Computed values

With LDA, we obtain for a freestanding sheet of BiSSbTe2 (C2/m, No. 12) (thickness of 2 layers) an electron affinity of 4.67 eV.
With PBEsol, we obtain for the (11-20) surface of α-LiAlO2 (R-3m) (8.5 Å film) an electron affinity of 2.36 eV.
With PBE+D3, we obtain for a freestanding sheet of beta-indium monoselenide (thickness of 2 layers) an electron affinity of 4.61 eV. As measured, InSe (layered, R3m) has an electron affinity of 4.45 eV (few layers).
Calculations on the (010) surface of In2Ga3P5 (Cm) (4.0 Å film) with r2SCAN yield an electron affinity of 3.59 eV.
With PBE, we obtain for the (11-20) surface of BaYbPBr (R3m) (4.4 Å film) (remark: 4f levels left out) an electron affinity of 2.11 eV.
With PBE+D3(BJ), we obtain for a tin dioxide(0001) slab (P3121, No. 152) (slab thickness = 10.4 Å) an electron affinity of 5.68 eV. As measured, SnO2 (rutile, P42/mnm) has an electron affinity of 4.5 eV (approximate, from conduction band minimum versus vacuum).
With PBE+D3(BJ), we obtain for a freestanding sheet of B4N3P (R-3m, No. 166) (thickness of 2 layers) an electron affinity of 3.19 eV.
With r2SCAN, we obtain for the (010) surface of AlB2N3 (Cc) (4.0 Å film) an electron affinity of 2.97 eV.
Calculations on the (010) surface of YScInN3 (Imm2) (9.5 Å film) with HSE06 yield an electron affinity of 2.00 eV.
Calculations on a magnesium antimonate(100) slab (P42/mnm, No. 136) (slab thickness = 7.1 Å) with r2SCAN yield an electron affinity of 6.23 eV.
With HSE06@PBE, we obtain for a (110) film of InSb (about 9 Å thick) an electron affinity of 3.56 eV.
With LDA+U, we obtain for a tetragonal scheelite bismuth vanadate(001) slab (slab thickness = 8.7 Å) an electron affinity of 5.03 eV.
With PW91, we obtain for an Al2GaLi3O6(10-10) slab (P31m, No. 157) (slab thickness = 9.3 Å) an electron affinity of 3.98 eV.
Calculations on a zinc-blende ZnSe(110) slab (F-43m, No. 216) (slab thickness = 8.1 Å) with PBE yield an electron affinity of 3.88 eV. As measured, it has an electron affinity of 4.12 eV ((110) face, photoemission ionisation energy minus band gap).
Calculations on a hafnium silicate(110) slab (F-43m, No. 216) (slab thickness = 11.7 Å) with PBEsol yield an electron affinity of 4.56 eV.
Calculations on a perovskite sodium antimonate(100) slab (Pnma, No. 62) (slab thickness = 8.2 Å) with r2SCAN yield an electron affinity of 4.95 eV.
With PBEsol+D3(BJ), we obtain for an As2Ga3P(100) slab (Pmn21, No. 31) (slab thickness = 5.9 Å) an electron affinity of 4.84 eV.
Calculations on a cesium oxide(11-20) slab (R-3m, No. 166) (slab thickness = 8.5 Å) with PBE yield an electron affinity of 1.42 eV. As measured, Cs2O (R-3m) has an electron affinity of 0.6 eV.
Calculations on a magnesium metasilicate(001) slab (C2/m, No. 12) (slab thickness = 16.7 Å) with PBE+D3(BJ) yield an electron affinity of 3.61 eV.
With PBEsol, we obtain for the (010) surface of SnGeO4 (Cmmm) (13.1 Å film) an electron affinity of 6.50 eV.
Calculations on an ordered Sc0.5Al0.5N(110) slab (P4/mmm, No. 123) (slab thickness = 8.6 Å) with PBEsol yield an electron affinity of 2.40 eV.
Calculations on a freestanding sheet of As2Br2ScV (Pm, No. 6) (1 layer thick) with HSE06 (remark: doubtful) yield an electron affinity of 4.18 eV.
Calculations on a β-germanium nitride(0001) slab (P63/m, No. 176) (slab thickness = 4.6 Å) with PBE yield an electron affinity of 5.60 eV.
With r2SCAN, we obtain for a S2Se5Sn7(100) slab (C2/m, No. 12) (slab thickness = 8.4 Å) an electron affinity of 4.60 eV.